DFT results

NaBiO2 (P21/m, monoclinic), (001) surface, 12.9 Å film by DFT-PBE (remark: doubtful: the cells may differ in a second way, such as a distortion that only some of them made, so their differences needn't come from the stated change) -> VBM depth below vacuum 4.38 eV
ordered Ga0.25Al0.75N (Cm, monoclinic), (010) surface, 6.3 Å film by DFT-PBE (remark: doubtful: it includes the strain energy of another functional's geometry) -> surface formation energy 2.10 J m-2
15R-zinc sulphide (R3m, rhombohedral), (11-20) surface, 5.8 Å film by PBE+D3(BJ) (remark: doubtful: it includes the strain energy of another functional's geometry) -> surface formation energy 0.78 J m-2
antifluorite lithium selenide by DFT-PBEsol -> static relative permittivity 7.9
Rh2CdPb2Ge (Fmm2, orthorhombic) by DFT-PBE -> calculated density 10.74 g/cm³, average nearest-neighbor distance 2.769 Å, a-axis lattice constant 5.809 Å, b lattice parameter 8.899 Å, cell parameter along the c axis 9.632 Å, avg. distance from Pb to its 15 NNs 3.310 Å
ordered Sn0.125Si0.375Ge0.5 (Amm2, orthorhombic), gallium atom occupying a tin lattice site, under -2% of biaxial strain in the (001) plane, 1 in 4 by DFT (LDA) -> computed HOMO-LUMO gap 0.000 eV
ordered HfGe0.5Si1.5 (C2, monoclinic), (100) surface, 4.4 Å film by DFT-PBEsol -> average nearest-neighbor distance 2.502 Å, film thickness (nucleus to nucleus) 2.466 Å, minimum interatomic distance 2.421 Å
ordered LiTa0.5Nb0.5O3 (C2, monoclinic) by DFT-HSE06 -> computed energy gap 5.27 eV
ordered ScIn0.5Al0.5O3 (R3, rhombohedral), lead atom occupying an aluminum lattice site, 1 in 4 by DFT-r2SCAN -> a-axis lattice constant 5.314 Å, cell parameter along the c axis 14.18 Å, mean distance between the dopant and its 6 nearest neighbours 2.290 Å, relative variation of the volume per atom 4.327 %
Cs2Pd2PtS4 (Fmmm) by DFT-PBEsol -> heat of formation -0.80 eV atom⁻¹
NiSi (nickel monosilicide) (Pmmn, orthorhombic), aluminum atom occupying a silicon lattice site, 12.5% Al by DFT-PBEsol -> DOS within ~0.4 eV of E_F 0.219 states/eV per atom
Sn2Si4C3Ge3 (Cm) by PET-OMat-S (machine-learned potential) -> bulk modulus B 91 GPa
SrAl2Si2, thin (11-20)-oriented layer, about 8 Å thick (on the ordered crystal's own axes), with Y for the outermost Sr by DFT-PBE -> E_vac − E_F 4.02 eV
Mn2GaAl2Ge (P4mm, tetragonal), neutral missing gallium atom, 24-atom cell, from the pure elements by MACE-MPA-0 (machine-learned potential) -> formation energy E_f 1.99 eV
LiMnF3 (P6322) by DFT (LDA) (remark: not the ground state) -> computed largest spacing between adjacent energy levels near the Fermi level 1.865 eV, computed HOMO-LUMO gap 1.865 eV
CuCrS2 (copper chromium disulfide) (R3m, rhombohedral), under +3% of biaxial strain in the (0001) plane by DFT-r2SCAN -> maximum spin magnetic moment on a single atom 3.044 μB; vs measured: unstrained CuCrS2 (R3m): ordered moment 2.37 μB (for Cr, by neutron diffraction)
ordered NiGe0.5Si0.5 (P21/m, monoclinic), (010) surface, 6.7 Å film by DFT (LDA) -> E_vac − E_F 4.70 eV
ScGe2SbTe5 (P3m1, trigonal), hafnium atom occupying a scandium lattice site, 1 in 4 by DFT (LDA) -> computed largest spacing between adjacent energy levels near the Fermi level 0.426 eV, computed HOMO-LUMO gap 0.000 eV
ordered Sc0.5Al0.25In0.25N (Cm, monoclinic), (010) surface, 7.8 Å film by BLYP (remark: doubtful: it includes the strain energy of another functional's geometry) -> surface formation energy 1.95 J m-2
BiSb5Se2Te7 (Cm, monoclinic), free-standing 2D crystal, 2 layers by rev-vdW-DF2 (remark: doubtful) -> E_vac − E_CBM 4.87 eV
ZrTiCS (R3m, rhombohedral), (11-20) surface, 8.4 Å film by RPBE -> E_vac − E_F 3.26 eV
MnPdGe (P-62m, hexagonal), (10-10) surface, 4.0 Å film by DFT-PBE (remark: doubtful: it includes the strain energy of another functional's geometry) -> surface formation energy 1.12 J m-2
double perovskite strontium magnesium tungstate (I4/m, tetragonal), (100) surface, 8.3 Å film by MACE-MPA-0 (machine-learned potential) -> surface formation energy 1.26 J m-2
Ni3In2Sb2 (C2/m, monoclinic) by DFT-PBEsol -> heat of formation -0.21 eV atom⁻¹
InGaAlAs3 (Imm2), (010) surface, 4.1 Å film by DFT-PBEsol -> VBM depth below vacuum 5.25 eV
L10 CoPt, (110) surface, 7.6 Å film by DFT-r2SCAN -> E_vac − E_F 5.03 eV
NbW2S5Se (Cm), sheet, 2 layers by PBE+D3(BJ) -> energy of cleavage 0.63 J m-2
WRuO4 (Cmmm, orthorhombic), (010) surface, 10.3 Å film by DFT-PBEsol -> average nearest-neighbor distance 1.943 Å, film thickness (nucleus to nucleus) 9.543 Å, minimum interatomic distance 1.925 Å
Zn4Se3O (Amm2, orthorhombic) by DFT-PBE -> cell volume per atom 21.4 Å3/atom
Ga4Al2AsP5 (P1, triclinic) by HSE06@PBE -> computed energy gap 2.22 eV
ordered Ta0.5Nb0.5Ru3 (P4/mmm, tetragonal), iridium atom occupying a ruthenium lattice site (next to 8 Ru and 4 Ta), 1 in 24 by DFT-r2SCAN -> a-axis lattice constant 3.876 Å, cell parameter along the c axis 7.759 Å, mean distance between the dopant and its 12 nearest neighbours 2.747 Å, relative variation of the volume per atom 0.080 %
CoFe (Cmme), (010) surface, 8.1 Å film by EAM (force field) -> surface formation energy 1.75 J m-2